Computed values

DFT-PBEsol run on cubic AgZr3 (Pm-3m), -1% biaxial strain parallel to (001) finished: V/N = 20.4 Å³ per atom; vs lab value: unstrained AgZr3 (P4/mmm): volume 20.78 Å³/atom (diffraction)
DFT-PBEsol run on tetragonal Ni3Co2Fe3 (P-4m2) finished: net spin moment = 1.58 μ_B/atom
DFT-PBEsol run on monoclinic WTa7C6Si2 (Cm), +0.8% axial strain in the [001] direction finished: average DOS within approximately ±0.4 eV of the Fermi level = 0.385 states/eV per atom
DFT-PBEsol run on tetragonal CoSbO4 (I-4m2), -1.6% biaxial strain parallel to (100) finished: average DOS within approximately ±0.2 eV of the Fermi level = 0.354 states/eV per atom, spin polarization near EF = -54.05 %, elastic strain energy = 6.344 meV atom⁻¹, ⟨σ∥⟩ (tension positive) = -5.474 GPa
DFT-PBE run on tetragonal TiSnCa2O6 (P4/mmm) finished: theoretical band gap Eg = 1.73 eV
r²SCAN+SOC run on orthorhombic BiSrO2Br (Cmcm) finished: K0 = 43 GPa
HSE06@PBE run on NaAlH4 (I-4m2) finished: theoretical minimum direct band gap = 3.210 eV
DFT-PBE run on NiSnO2Cl2, sheet, +1.5% uniaxial strain along a shortest lattice vector, other dimensions held (remark: doubtful) finished: vacuum work function = 4.87 eV
DFT-PBEsol run on orthorhombic Au2CsCl3 (Cmcm) finished: E_f = -0.69 eV per atom
DFT-PBE run on orthorhombic RuB2 finished: V/N = 9.0 Å³ per atom; vs lab value: volume 8.97 Å³/atom (diffraction)
rSCAN run on defect chalcopyrite Ga2CdSe4 (I-4), biaxially strained by -3% in the (001) plane, cell otherwise fixed finished: conduction-band effective mass = 0.17 mₑ; vs lab value: unstrained Ga2CdSe4 (I-4): electron mass 0.14 m_e (single crystal, 13 K, analysis of measured exciton spectra)
DFT (LDA) run on cubic Co2P (Fm-3m) finished: V/N = 10.8 Å³ per atom; vs lab value: Co2P (Pnma): volume 10.92 Å³/atom (diffraction)
HSE06@PBE run on trigonal PbSnMgBr6 (P312), pressurized to 8 GPa finished: theoretical band gap Eg = 2.13 eV
DFT-PBEsol run on hieratite (K2SiF6), -1.5% axial strain in the [111] direction finished: static dielectric constant ε0 = 6.0
DFT-PBEsol run on In3GaAl2Sb6 (P-4m2), -1% biaxial strain in the (001) plane finished: V/N = 31.4 Å³ per atom
DFT-PBEsol run on HfZr2VN4 (Pmm2) finished: V/N = 11.0 Å³ per atom
DFT (r2SCAN) run on monoclinic AlGaIn2N4 (Pm), +1% axial strain in the [010] direction finished: hole conductivity effective mass (directional harmonic mean) = 0.393 mₑ, elastic strain energy = 0.802 meV atom⁻¹, uniaxial stress (tension positive) = 2.071 GPa
RPBE run on Ga3As2Sb (I-4m2) finished: theoretical band gap Eg = 0.00 eV
PET-OMat-S (machine-learned potential) run on orthorhombic TiZrBa2O6 (Pmm2), +1.6% [100] uniaxial strain, lateral dimensions fixed finished: elastic strain energy = 2.836 meV atom⁻¹, uniaxial stress (tension positive) = 3.900 GPa
DFT-PBE run on trigonal ordered ZnS0.5Te0.5 (P3m1) finished: V/N = 24.7 Å³ per atom
DFT (LDA) run on monoclinic Pt3PdTe4 (Cm), +2% biaxial strain parallel to (010) finished: average DOS within approximately ±0.2 eV of the Fermi level = 0.521 states/eV per atom, elastic strain energy = 4.939 meV atom⁻¹, ⟨σ∥⟩ (tension positive) = 1.702 GPa
PBE+D3(BJ) run on cubic SrF2 (Fm-3m), biaxially strained by +2.4% in the (110) plane, cell otherwise fixed finished: theoretical band gap Eg = 6.50 eV
DFT (r2SCAN) run on TaCu (P4/nmm) finished: E_f = 0.16 eV per atom
HSE06@PBE run on SiO2 (Pna21), +1.5% uniaxial strain along [001] finished: theoretical band gap Eg = 7.37 eV; vs lab value: unstrained SiO2 (quartz, P3121): band gap 9.0 eV (approximate)
PET-OMat-S (machine-learned potential) run on ordered Cd0.5Zn0.5Cl2, isolated sheet finished: E_f = -1.26 eV per atom
DFT-PBE run on orthorhombic Ti2ZrBa3O9 (Pmm2), -2.4% axial strain in the [010] direction finished: theoretical minimum direct band gap = 2.625 eV
DFT-PBEsol run on VPt2Te6, sheet finished: net spin moment = 0.17 μ_B/atom
DFT-PBE run on tetragonal perovskite TiBaO3, -1.2% axial strain in the [001] direction (remark: without LO-TO splitting) finished: highest-frequency Γ mode without LO–TO splitting = 556 cm-1; vs lab value: unstrained TiBaO3 (P4mm): highest zone-centre phonon 515 cm⁻¹ (single crystal, Raman)
PBE0@PBE run on rhombohedral Al2Se3 (R3), +0.75% biaxial strain parallel to (0001) finished: theoretical minimum direct band gap = 2.679 eV; vs lab value: unstrained Al2Se3 (wurtzite, P63mc): band gap 3.1 eV (298 K)
rev-vdW-DF2 run on trigonal SnFeN2 (P3m1) finished: V/N = 13.1 Å³ per atom
DFT (r2SCAN) run on orthorhombic ordered Hf0.5Ti1.5N (Pmn2_1), -1.2% biaxial strain parallel to (001) finished: d_max from Ti to its first coordination shell = 2.108 angstrom, lattice strain Δd/d0 of the (001) planes = 1.214 %
DFT-PBEsol run on tetragonal ordered Ta0.75Nb0.25C (I4/mmm), -2.25% [100] uniaxial strain, lateral dimensions fixed finished: mean nearest-neighbour (NN) spacing = 2.170 angstrom, shortest Nb–neighbor distance in the first coordination shell = 2.170 angstrom, d_max from Nb to its first coordination shell = 2.235 angstrom